DFT results

With DFT-PBEsol, we obtain for a neutral Mg monovacancy (V$_\text{Mg}$) in LiMg$_2$Pt [No. 225] (32 atoms per supercell, pure elements as reference) a formation enthalpy of 1.31 eV.
Calculations on HfZr$_3$O$_8$ [No. 38] with HSE06@PBE yield a computed widest DOS gap near the Fermi level E$_F$ of 6.166 eV and a computed highest occupied to lowest unoccupied eigenvalue gap of 6.166 eV.
With PET-MAD-S 1.6 (machine-learned potential), we obtain for the (11-20) surface of AuInSn [R-3m] (4.7 Å film) a γ$_{surf}$ of 0.61 J/m2.
Calculations on FeB-type zirconium monosilicide with DFT-r2SCAN yield a cell volume per atom of 17.7 Å3/atom. In experiments on it, the volume is 17.41 Å³/atom (diffraction).
Calculations on the (101) surface of MnFe [No. 123] (9.9-Å-thick slab) with WC (remark: doubtful) yield a vacuum work function of 4.99 eV.
With PET-OMat-S (machine-learned potential), we obtain for ZrTiNi$_8$As$_4$ [No. 65] a ΔE$_f$ of -0.48 eV/atom.
Calculations on Sn$_3$S$_2$Se$_4$ [No. 12] with PET-OMat-S+D3(BJ) (machine-learned potential) yield a Hill-averaged shear modulus G$_H$ of 18.56 GPa, an isotropic Young's modulus in the Voigt–Reuss–Hill (VRH) scheme of 47.06 GPa and an isotropic Poisson ratio (VRH) of 0.268.
With DFT-r2SCAN, we obtain for a 2D slab of arsenolamprite (arsenic) (3-layer) a density of states N(E) averaged over approximately E$_F$ ± 0.2 eV of 0.042 states/eV per atom.
Calculations on a neutral Lu monovacancy (V$_\text{Lu}$) in rock salt lutetium monosulfide [No. 225] (32-atom cell, Lu-rich growth conditions) with DFT-PBE yield a formation enthalpy of 0.16 eV.
Calculations on PbSn$_4$SeTe$_4$ [No. 107] with PET-MAD-S 1.6 (machine-learned potential) yield a cell volume per atom of 32.2 Å3/atom.
With GFN1-xTB (tight binding), we obtain for B incorporated on the C sublattice (B$_\text{C}$) in Si$_2$CGe [No. 115] (1-in-8 replacement) a density of states N(E) averaged over approximately E$_F$ ± 0.4 eV of 0.205 states/eV per atom.
With PET-OMat-S (machine-learned potential), we obtain for Al$_3$Ga$_3$As$_4$Sb$_2$ [No. 8] a cell volume per atom of 25.7 Å3/atom.
Calculations on Mg$_2$Zn$_3$CdO$_6$ [No. 8] with DFT-PBEsol yield a ΔE$_f$ of -1.76 eV/atom.
Calculations on Sb substituting for Sn in Co3InSnS2 [R-3m] (1 in 4) with DFT (LDA) (remark: doubtful: it includes the strain energy of another functional's geometry) yield a ΔE$_{sub}$ of 0.37 eV.
Calculations on BiTaTe4 [Pmn21] with DFT-PBEsol yield a lattice constant a of 3.842 Å, a unit cell dimension b of 7.470 Å, a cell length c of 12.85 Å, a ρ$_{calc}$ of 8.110 g cm⁻³, a ⟨d$_{NN}$⟩ of 2.811 Å and a shortest interatomic contact of 2.690 Å.
With DFT-r2SCAN, we obtain for the (10-10) surface of Mg2SnS3 [P-3m1] (16.4 Å film) a computed band gap E$_g$ of 1.18 eV.
Calculations on CuPdSn8 [C222] with SCAN (remark: doubtful: it includes the strain energy of another functional's geometry) yield a ΔE$_f$ of -0.06 eV/atom.
Calculations on neutral antisite Pd on the Li sublattice (Pd$_\text{Li}$) in Heusler LiPd$_2$Ga (32 atoms per supercell, pure elements as reference) with DFT-PBEsol yield a formation enthalpy of 0.93 eV.
With vdW-DF2, we obtain for B substituting for C (site 2 of 2) in SnC3O8 [C2] (1 in 6) a total spin magnetic moment of the cell of 1 μB and a largest local magnetic moment (spin contribution) of 0.154 μB.
Calculations on the (11$\bar{2}$0) surface of InAlPSb [No. 160] (8.5-Å-thick slab) with DFT-r2SCAN yield an EA of 3.92 eV.
Calculations on Cd substituting for Au in AuBr [P42/ncm] (1 in 16) with PBE+D3(BJ) yield a computed widest DOS gap near the Fermi level E$_F$ of 0.665 eV and a computed highest occupied to lowest unoccupied eigenvalue gap of 0.000 eV.
Calculations on a neutral Al monovacancy (V$_\text{Al}$) in Ga$_3$AlSb$_4$ [No. 25] (32 atoms per supercell) with DFT (LDA) yield a mean radial shift ⟨Δr⟩ of the defect's first neighbours (negative if inward) of -0.398 Å and a maximum host-atom displacement Δr$_{max}$ of 0.409 Å.
Calculations on the (11-20) surface of Tl [P63/mmc] (6.9 Å film) with DFT-PBE yield a vacuum work function of 3.68 eV. Measurements on Tl (P63/mmc) find a work function of 3.84 eV (contact potential difference).
Calculations on a 2D slab of Mn$_2$P$_2$S$_3$Te$_3$ [No. 8] (layer count 1) with rev-vdW-DF2 yield a density of states N(E) averaged over approximately E$_F$ ± 0.2 eV of 0.350 states/eV per atom, a spin polarisation in the vicinity of the Fermi level of 43.43 % and a largest local magnetic moment (spin contribution) of 3.966 μB.
With PBE+D3(BJ), we obtain for a neutral Se vacancy in 2H-WSe2 [P63/mmc] (24-atom cell, W-rich) a formation enthalpy of 2.38 eV.
With DFT-PBE, we obtain for the (010) surface of ScIn$_2$AlN$_4$ [No. 8] (5.1-Å-thick slab) an IP of 4.80 eV.
With DFT-PBEsol, we obtain for Au$_2$As$_2$P [No. 12] a mixing enthalpy with respect to C2/m Au$_2$P$_3$ and C2/m Au$_2$As$_3$ of 65.59 meV per atom.
With TPSS, we obtain for a neutral O monovacancy (V$_\text{O}$) (site 5 of 6) in SnSiGeO$_6$ [No. 1] (27 atoms per supercell, pure elements as reference) (remark: doubtful: it includes the strain energy of another functional's geometry) a formation enthalpy of 2.47 eV.
With PBE+D3(BJ), we obtain for a 2D slab of BiSb$_3$Te$_6$ [No. 6] (layer count 1) a computed band gap E$_g$ of 0.80 eV. Measurements on bulk BiSb3Te6 (alloy, R-3m) find a band gap of 0.17 eV (FTIR absorption edge).
With DFT (LDA), we obtain for the (100) surface of strontium monosilicide [No. 63] (7.1-Å-thick slab) a density of states N(E) averaged over approximately E$_F$ ± 0.2 eV of 0.757 states/eV per atom.
Calculations on the (110) surface of rock salt tantalum carbide (7.9-Å-thick slab) with RPBE (remark: doubtful: it includes the strain energy of another functional's geometry) yield a γ$_{surf}$ of 3.04 J/m2. When TaC (phase not stated) is measured, the mean surface energy is 1.29 J/m² (1373 K).
Calculations on BaPdF$_4$ [No. 140] with HSE06@PBE (remark: doubtful) yield a computed widest DOS gap near the Fermi level E$_F$ of 3.438 eV.